Simulation summary

LaAgO$_{2}$ (space group No. 166); DFT-PBE; electron effective mass m*: 0.75 mₑ
CoCu$_{3}$ (space group No. 67); DFT-PBE; average DOS within approximately ±0.2 eV of the Fermi level: 0.574 states/eV per atom; spin polarization near the Fermi level: -46.73 %; highest spin moment of any atom: 1.776 μ_B
ordered ZnS$_{0.5}$Se$_{0.5}$ (space group No. 160), external pressure of 2 GPa; DFT-PBEsol; a: 3.849 Å; cell parameter along the c axis: 18.88 Å; mass per unit volume: 4.973 g/cc; average nearest-neighbor distance ⟨d$_{NN}$⟩: 2.328 Å; minimum first-shell distance around Zn: 2.296 Å; longest Zn bond length in the first coordination shell: 2.418 Å
zircon-type ScPO$_{4}$ (space group No. 141); DFT-PBEsol; volume per atom: 10.5 Å3/atom [measured: volume 10.50 Å³/atom (diffraction)]
HfSiO$_{4}$ (space group No. 187); WC (remark: doubtful: the pseudopotential, basis or grid may have caused an error); volume per atom: 23.3 Å3/atom [measured: HfSiO4 (I41/amd): volume 10.73 Å³/atom (diffraction)]
LaNi$_{4}$Cu (space group No. 187), under uniaxial strain of +1.5% in the [0001] direction; DFT-PBE; average DOS within approximately ±0.2 eV of the Fermi level: 1.001 states/eV per atom; highest spin moment of any atom: 0.000 μ_B; spin polarization near the Fermi level: -28.41 %
ordered SnSe$_{0.25}$Te$_{1.75}$ (space group No. 156), using the W$_{4}$SeTe$_{7}$ cell parameters; rev-vdW-DF2; average nearest-neighbor distance ⟨d$_{NN}$⟩: 3.006 Å; average distance from the Sn site to its 6 nearest neighbors: 3.027 Å
BiSb3Te6 (space group Cm), -1% biaxial strain in the (001) plane; PBE+D3(BJ); a: 15.07 Å; lattice parameter b: 4.212 Å; cell parameter along the c axis: 9.826 Å; mass per unit volume: 7.155 g/cc; average nearest-neighbor distance ⟨d$_{NN}$⟩: 2.912 Å; minimum first-shell distance around Sb: 2.874 Å
TaAl (space group No. 123), under uniaxial strain of -1% in the [001] direction; DFT-PBEsol; average DOS within approximately ±0.2 eV of the Fermi level: 0.379 states/eV per atom; strain energy per atom: 1.012 meV/atom; uniaxial tensile stress (negative in compression): -1.755 GPa
Na$_{2}$Mg$_{3}$Te$_{4}$ (space group No. 215); PET-OMAD-S (machine-learned potential); bulk modulus K: 27 GPa
Ag$_{2}$Sn (space group No. 166); DFT-PBEsol; formation energy: 0.05 eV atom⁻¹
Ru3Fe2AlO9 (space group Cmmm); PET-OMat-S (machine-learned potential) (remark: not the ground state); volume per atom: 11.5 Å3/atom
zinc-blende CdS (space group No. 216), -0.75% (111) biaxial strain; Stillinger-Weber (force field); strain energy per atom: 1.224 meV/atom; direction-averaged in-plane stress σ$_{ip}$ (positive for tension): -1.064 GPa
EuNi2PbSn3 (space group Pnma); PBE+U; total magnetic moment per atom: 1.01 Bohr magnetons per atom
PtCoNiPdSi$_{8}$ (space group No. 160); DFT-PBE; formation energy: -0.35 eV atom⁻¹
Hf$_{2}$CSi (space group No. 44); MACE-MPA-0 (machine-learned potential); formation energy: -0.25 eV atom⁻¹
BaSrNb$_{2}$O$_{6}$ (space group No. 123), external pressure of 10 GPa; DFT (r2SCAN); volumetric change: -4.706 %
Bi$_{3}$AlEu$_{3}$ (space group Cmce, no. 64); PBE+U; highest spin moment of any atom: 6.750 μ_B
cubic K3Sb (space group Fm-3m), at 3 GPa; GW (G0W0@LDA); computed E$_{gap}$: 2.55 eV [measured: K3Sb (cubic, Fm-3m): band gap 1.4 eV (p-type photocathode)]
alpha-Ga$_{2}$O$_{3}$ (space group No. 167), -1% (11-20) biaxial strain; HSE06@PBE; computed E$_{gap}$: 4.08 eV [measured: unstrained Ga2O3 (α, corundum, R-3c): band gap 5.1 eV]
InGa$_{4}$P$_{2}$Sb$_{3}$ (space group No. 160), -0.75% (0001) biaxial strain; PBE+D3(BJ); computed E$_{gap}$: 0.00 eV
ordered Ge$_{0.5}$Si$_{0.5}$O$_{2}$ (space group No. 4), sheared by +2.25% between the [001] and [010] axes; DFT-PBE; strain energy per atom: 1.304 meV/atom; τ$_{shear}$: 1.194 GPa
TiTaIr$_{4}$ (space group No. 216); MACE-MPA-0 (machine-learned potential); volume per atom: 16.0 Å3/atom
ordered GaAs$_{0.25}$Sb$_{0.75}$ (space group No. 160); DFT-PBEsol; volume per atom: 27.1 Å3/atom
MnFeSi$_{4}$ (space group No. 97); DFT-PBEsol; average DOS within approximately ±0.2 eV of the Fermi level: 0.491 states/eV per atom; spin polarization near the Fermi level: 5.47 %; highest spin moment of any atom: 1.025 μ_B
ordered InAs$_{0.75}$Sb$_{0.25}$ (space group No. 7); DFT-PBE (remark: doubtful: it includes the strain energy of another functional's geometry); formation energy: -0.20 eV atom⁻¹
ordered W$_{0.75}$Mo$_{0.25}$Se$_{2}$ (space group No. 25), under uniaxial strain of -1.6% in the [100] direction; HSE06@PBE; computed smallest valence-to-conduction band gap at the same k-point: 1.497 eV
Ba2Bi (space group I4/mmm), +1% biaxial strain in the (001) plane; DFT-PBE; computed E$_{gap}$: 0.00 eV
ordered Sn$_{0.5}$Ge$_{0.5}$Se$_{2}$ (space group No. 164), under uniaxial strain of +2.4% in the [0001] direction; DFT (LDA); average DOS within approximately ±0.2 eV of the Fermi level: 0.273 states/eV per atom; strain energy per atom: 0.832 meV/atom; uniaxial tensile stress (negative in compression): 0.459 GPa
MgAg5Cd4 (space group P4/mmm), -2% biaxial strain in the (110) plane; PET-OMAD-S (machine-learned potential); volume per atom: 17.6 Å3/atom
orthorhombic Ba$_{2}$SiO$_{4}$, external pressure of 6 GPa; r2SCAN+D3(BJ); computed smallest valence-to-conduction band gap at the same k-point: 5.645 eV
CsKMnF$_{4}$ (space group No. 107); DFT (r2SCAN); total magnetic moment per atom: 0.71 Bohr magnetons per atom